NdPd2Sn2 intermetallic (I4/mmm) was studied in PBEsol, where its volume equals 22 Å³/atom.

Within SCAN0, PbNa2GeO4 (I222) (lattice fixed to that of PbAg2GeO4) is found to have a computed band gap of 4.8 eV.

BaFeNiP2O8 (R3) was studied in r2SCAN, where its magnetic moment equals 0.5 μB/atom.

LiZrPdAl (P4/nmm) was studied in PBEsol, where its volume equals 16 Å³/atom.

MgFeRh4Al2 intermetallic (P4/mmm) was studied in r2SCAN+SOC, where its magnetic moment equals 0.6 μB/atom.

Within HSE06, barium chromium oxide (BaCrO4) (I41/a) (under uniaxial strain of -0.5% in the [100] direction) is found to have a computed band gap of 3.9 eV. Measurements on unstrained BaCrO4 (Pnma) find a band gap of 2.63 eV (powder, UV-visible diffuse reflectance).

Cu2InSeS2 (Cc) was studied in r2SCAN, where its formation energy equals -0.5 eV/atom.

manganese sulfide (Mn5S6) (P-31c) was studied in r2SCAN (remark: not the ground state), where its volume equals 18 Å³/atom.